{"compound": "Ti3Nb3Al2C4", "space_group": "P3m1, #156", "method": "DFT (PBE)", "volume [Å³ per atom]": 13.1}
{"compound": "Sr2GdBiO6", "space_group": "P2_1/c, #14", "method": "PBE+U", "volume [Å³ per atom]": 15.7}
{"compound": "ZnO", "space_group": "P42/mnm", "method": "SevenNet-l3i5+D3(BJ) (machine-learned potential)", "shear modulus (Hill average) [GPa]": 28.21, "Young's modulus (Hill average) [GPa]": 78.60, "energy relative to the wurtzite structure [meV/atom]": 35.59, "lab value": "ZnO (P63mc): shear modulus 46 GPa (polycrystal, 298 K), Young's modulus 124 GPa (298 K)"}
{"compound": "InBN2", "space_group": "R3, #146", "system": "at 10 GPa", "method": "r2SCAN+D3(BJ)", "volume [Å³ per atom]": 11.1}
{"compound": "RhCu", "space_group": "P-6m2, #187", "method": "DFT (PBEsol)", "density of states within about 0.2 eV of the Fermi level [states/eV per atom]": 1.373, "mean Fermi velocity [10⁵ m/s]": 2.710, "spin polarisation near the Fermi level [%]": -9.52, "largest spin moment on one atom [μB]": 0.189}
{"compound": "NiAu2Cu", "space_group": "C2/m, #12", "system": "at 3 GPa", "method": "EAM (force field)", "volume [Å³ per atom]": 14.2}
{"compound": "CuPt-ordered In0.5Ga0.5Sb", "space_group": "R3m, #160", "system": "-0.8% biaxial strain in the (0001) plane", "method": "PBE+D3(BJ)", "remark": "without LO-TO splitting", "highest zone-center phonon [cm⁻¹]": 214}
{"compound": "lanthanum yttrium oxide (LaYO3)", "space_group": "P3m1, #156", "method": "GW (G0W0 from PBE)", "calculated band gap [eV]": 5.51}
{"compound": "ZrSSe", "space_group": "P3m1", "method": "PET-OMAD-S+D3(BJ) (machine-learned potential)", "shear modulus (Hill average) [GPa]": 32.19, "Young's modulus (Hill average) [GPa]": 78.60, "elastic constant C11 [GPa]": 123.1, "elastic constant C12 [GPa]": 27.70, "elastic constant C13 [GPa]": 18.10, "elastic constant C33 [GPa]": 67.91}
{"compound": "Bi2SbSe3", "space_group": "P-3m1, #164", "method": "WC", "calculated band gap [eV]": 0.00}
{"compound": "Sr2VGaO5", "space_group": "Ima2, #46", "method": "PBE+U", "formation energy [eV per atom]": -2.82}
{"compound": "Tl2ClI", "space_group": "P4/mmm", "method": "MACE-MPA-0 (machine-learned potential)", "shear modulus (Hill average) [GPa]": 6.44, "Young's modulus (Hill average) [GPa]": 16.90, "elastic constant C11 [GPa]": 23.38, "elastic constant C12 [GPa]": 16.07, "elastic constant C13 [GPa]": 5.26, "elastic constant C33 [GPa]": 34.06}
{"compound": "B6N5P", "space_group": "Cm", "method": "MACE-MPA-0 (machine-learned potential)", "remark": "without LO-TO splitting", "highest zone-center phonon [cm⁻¹]": 956}
{"compound": "CoPtAl2", "space_group": "Fm-3m", "method": "MACE-MPA-0 (machine-learned potential)", "formation energy [eV per atom]": -0.76}
{"compound": "V3Fe3Co2", "space_group": "P-4m2, #115", "system": "-0.5% biaxial strain in the (001) plane", "method": "DFT (PBEsol)", "lattice constant a [Å]": 3.991, "lattice constant c [Å]": 5.671, "density [g/cm³]": 8.057, "mean distance to the nearest neighbour [Å]": 2.427, "shortest distance from Fe to its first shell of neighbours [Å]": 2.417, "longest distance from Fe to its first shell of neighbours [Å]": 2.460}
{"compound": "palladium diarsenide (PdAs2)", "space_group": "C2/c, #15", "method": "optB88-vdW", "volume [Å³ per atom]": 20.7, "lab value": "PdAs2 (Pa-3): volume 17.81 Å³/atom (diffraction)"}
{"compound": "Ge5SiP6", "system": "2D form", "method": "DFT (PBEsol)", "electron affinity [eV]": 4.06}
{"compound": "IrSbS", "space_group": "Pmn21", "method": "DFT (PBEsol)", "calculated band gap [eV]": 0.52}
{"compound": "calcium carbonate (CaCO3)", "space_group": "Pnma, #62", "method": "PBE+D3", "calculated smallest direct gap [eV]": 4.714}
{"compound": "NaCl-type niobium carbide", "method": "DFT (PBE)", "elastic constant C44 [GPa]": 173.9, "Poisson's ratio (Hill average)": 0.220, "longitudinal speed of sound in a polycrystal [km/s]": 8.687, "transverse speed of sound in a polycrystal [km/s]": 5.204, "elastic Debye temperature [K]": 762.1, "lab value": "C44 150 GPa (rock salt, single crystal), Poisson's ratio 0.22 (298 K), Debye temperature 740 K (NaCl type, from elastic constants)"}
{"compound": "HgPtAs2", "space_group": "R3m, #160", "method": "PET-MAD-S 1.6 (machine-learned potential)", "elastic constant C11 [GPa]": 88.62, "elastic constant C12 [GPa]": 96.39, "elastic constant C13 [GPa]": 66.40, "elastic constant C33 [GPa]": 78.26, "elastic constant C44 [GPa]": -20.87}
{"compound": "ZrVSe4", "space_group": "Pc, #7", "system": "+1.6% biaxial strain in the (001) plane", "method": "DFT (PBEsol)", "longest distance from Zr to its first shell of neighbours [Å]": 2.786, "strain normal to the (001) plane [%]": -1.671}
{"compound": "MoAl", "space_group": "R-3m, #166", "method": "MACE-MPA-0 (machine-learned potential)", "volume [Å³ per atom]": 15.4}
{"compound": "Nb6BiSb", "space_group": "Pm-3", "method": "PET-MAD-S 1.6 (machine-learned potential)", "volume [Å³ per atom]": 18.9}
{"compound": "Ba3ZrTi2O9", "space_group": "Cmmm, #65", "system": "+0.8% uniaxial strain along [100]", "method": "DFT (PBE)", "lattice constant a [Å]": 5.835, "lattice constant b [Å]": 17.34, "lattice constant c [Å]": 4.114, "density [g/cm³]": 5.929, "mean distance to the nearest neighbour [Å]": 2.180, "shortest distance from O to its first shell of neighbours [Å]": 1.984}
{"compound": "Cs2NaNiF6", "space_group": "Fm-3m, #225", "method": "r2SCAN meta-GGA", "magnetic moment [μB per atom]": 0.10}
{"compound": "AlSb", "space_group": "P4/mmm", "method": "DFT (PBE)", "volume [Å³ per atom]": 24.5, "lab value": "AlSb (F-43m): volume 28.86 Å³/atom (diffraction)"}
{"compound": "bismuth antimonate (BiSbO4)", "space_group": "Cmmm, #65", "system": "at 4 GPa", "method": "DFT (PBEsol)", "remark": "without LO-TO splitting", "highest zone-center phonon [cm⁻¹]": 714, "lab value": "BiSbO4 (C2/c) at ambient pressure: highest zone-centre phonon 783 cm⁻¹ (powder, Raman)"}
{"compound": "PbBeS2", "space_group": "P-6m2, #187", "method": "rVV10", "electron effective mass [electron masses]": 1.20}
{"compound": "gallium selenide (GaSe)", "system": "2D form, -1.2% biaxial strain in its plane", "method": "AM05", "remark": "without LO-TO splitting", "highest zone-center phonon [cm⁻¹]": 311}
{"compound": "CdP4", "space_group": "P21/c", "method": "DFT (PBEsol)", "lattice constant a [Å]": 5.232, "lattice constant b [Å]": 5.121, "lattice constant c [Å]": 7.602, "density [g/cm³]": 3.902, "mean distance to the nearest neighbour [Å]": 2.270, "β of the conventional cell [°]": 99.10, "lab value": "a = 5.27, b = 5.19, c = 7.66 Å (X-ray diffraction, on the paper's own axes), density 3.9 g/cm³ (monoclinic)"}
{"compound": "ScPb2TaO6", "space_group": "Pmm2, #25", "system": "-3% uniaxial strain along [100], other dimensions held", "method": "DFT (PBE)", "electron effective mass [electron masses]": 0.34}